Computed values

Crystal & Space group & Case & Method & Remark & Result & expt. \\
\hline
Ga2MgTe4 & I-4 & - & MS1 & - & orientationally averaged effective hole mass (harmonic average) 0.339 mₑ & - \\
Ba4CaSe5 & I4/mmm & - & DFT (PBEsol) & doubtful & electron effective mass m* 0.41 mₑ & - \\
Cu2SrZn2Zr & P-3m1 & at the lattice parameters of SrZrPt2Zn2 & DFT (PBEsol) & - & basal-plane ρe-ph at room temperature 23.93 micro-ohm cm; ρph(300 K) along c 161.5 micro-ohm cm; e-ph coupling constant 0.476; 300 K electron mean free path 4.579 nm & - \\
InO4Rb2Tl & P2/m & under biaxial strain of -2% in the (010) plane & DFT (PBEsol) & - & volume per atom 15.6 A^3/atom & - \\
CuHg2AlSe4 & I-42m & - & N12 & - & lowest ω_opt(Γ) (< 0 if imaginary) 34.86 cm^-1 & - \\
RbSbSn & P3m1 & - & DFT (PBEsol) & - & single-crystal elastic constant C33 29.36 GPa; single-crystal elastic constant C44 13.66 GPa; ν_VRH 0.271; polycrystalline P-wave velocity 2.877 km/s; aggregate shear-wave velocity VS 1.612 km/s; θD from the mean sound velocity 159.4 K & - \\
silicon carbide (SiC) & Cmmm & under biaxial strain of +1.6% in the (001) plane & r2SCAN+D3(BJ) & - & lowest ω_opt(Γ) (< 0 if imaginary) 262.4 cm^-1 & - \\
NbOClBr2 & C2 & - & HSE06+D3(BJ) & - & bulk modulus B 19 GPa & - \\
beta-molybdenum digermanide & I4/mmm & [001]–[100] shear strain: +3% & r2SCAN meta-GGA & - & lowest ω_opt(Γ) (< 0 if imaginary) 181.4 cm^-1 & - \\
Al4PAs3 & P-4m2 & +3% biaxial strain in the (001) plane & r2SCAN meta-GGA & - & total energy per atom referenced to zero strain 14.67 meV per atom; half-trace of the in-plane stress tensor (compression negative) 3.419 GPa & - \\
C4CuK3N4 & R3c & - & DFT (PBEsol) & - & static dielectric constant 6.1 & - \\
zinc(II) sulfide (ZnS) & P3m1 & under biaxial strain of -1% in the (10-10) plane & r2SCAN meta-GGA & - & lowest ω_opt(Γ) (< 0 if imaginary) 33.27 cm^-1 & - \\
C3Ge2Si4Sn3 & Cm & - & DFT (PBEsol) & - & E_form 0.43 eV per atom & - \\
beta-YDS & - & (100)-plane biaxial strain: +1.5%, cell clamped out of plane & DFT (PBEsol) & - & lowest ω_opt(Γ) (< 0 if imaginary) 113.6 cm^-1; mean electronic dielectric constant ε∞ 3.272; mean long-wavelength refractive index 1.809 & unstrained Y2Si2O7 (phase not stated): refractive index 1.731 (at 589 nm, least principal value) \\
4Hb-TaS2 & P63/mmc & +1% biaxial strain in the (0001) plane, other dimensions held & rVV10 & - & lowest ω_opt(Γ) (< 0 if imaginary) 18.13 cm^-1 & - \\
GaLa4Mg2N2Tl & I4/mmm & - & r2SCAN+D3(BJ)-ATM+SOC & doubtful: the cell and its end members may not have kept one structure & formation energy referenced to the P4/mmm phases of MgLa2TlN and MgLa2GaN 3.298 meV per atom & - \\
Al2BGaN4 & I-42m & under biaxial strain of -3% in the (001) plane & r2SCAN meta-GGA & - & volume per atom 9.0 A^3/atom & - \\
Cl8HfZr3 & R3m & - & rVV10 & - & E_form -1.82 eV per atom & - \\
high-pressure clinoenstatite (magnesium metasilicate) & C2/c & under biaxial strain of -1.5% in the (001) plane & PET-OMat-S (machine-learned potential) & without LO-TO splitting & ω_max(Γ) 1040 cm^-1 & unstrained MgSiO3 (R-3): highest zone-centre phonon 802 cm⁻¹ (powder, 293 K, Raman spectroscopy) \\
AuCrO2 & R-3m & at the lattice parameters of AuNiO2 & HSE06 hybrid DFT & - & net spin moment 0.75 Bohr magnetons per atom & - \\
AlB2N3 & Imm2 & under biaxial strain of +1% in the (010) plane & r2SCAN meta-GGA & - & volume per atom 7.4 A^3/atom & - \\
Ba4Cd3Pt4Zn & Imm2 & - & r2SCAN meta-GGA & - & average nearest-neighbor distance around Cd (CN = 3) 2.732 angstrom & - \\
Au2Cu2SbSn & I4mm & (001)-plane biaxial strain: +2%, cell clamped out of plane & DFT (PBEsol) & without LO-TO splitting & ω_max(Γ) 175 cm^-1 & - \\
cubic cuprous nitride & - & under biaxial strain of +1.6% in the (110) plane & HISS & - & computed lowest direct bandgap 2.008 eV; total energy per atom referenced to zero strain 3.728 meV per atom; half-trace of the in-plane stress tensor (compression negative) 2.663 GPa & Cu3N (Pm-3m): smallest direct gap 2.15 eV (film, direct, activated reactive evaporation) \\
CdPb2Se6Sn3 & C2/m & - & PET-MAD-S 1.6 (machine-learned potential) & without LO-TO splitting & ω_max(Γ) 159 cm^-1 & - \\
Nb2P4TaW & Fmm2 & - & MS0 & - & E_form -0.77 eV per atom & - \\
PbSc & Cmcm & - & DFT (PBEsol) & - & volume per atom 24.5 A^3/atom & - \\
Cd5SSe3Te & Imm2 & - & rVV10 & doubtful: it includes the strain energy of another functional's geometry & E_form -0.54 eV per atom & - \\
Ti4MoWC4 & Pm & +1.5% biaxial strain in the (001) plane & HSE06 hybrid DFT & - & volume per atom 11.7 A^3/atom & - \\
Si5C2Ge3 & R3m & at 2 GPa & r2SCAN meta-GGA & - & average DOS within approximately ±0.2 eV of the Fermi level 0.115 states/eV per atom & - \\
Bi2GaInS2 & Cm & - & BEEF-vdW & - & formation energy referenced to the C2/m phases of InBiS and GaBiS 4.703 meV per atom & - \\
FePt4Rh & Amm2 & at the lattice parameters of FeRhNi4 & PBEsol+DMFT & - & computed Eg 0.00 eV & - \\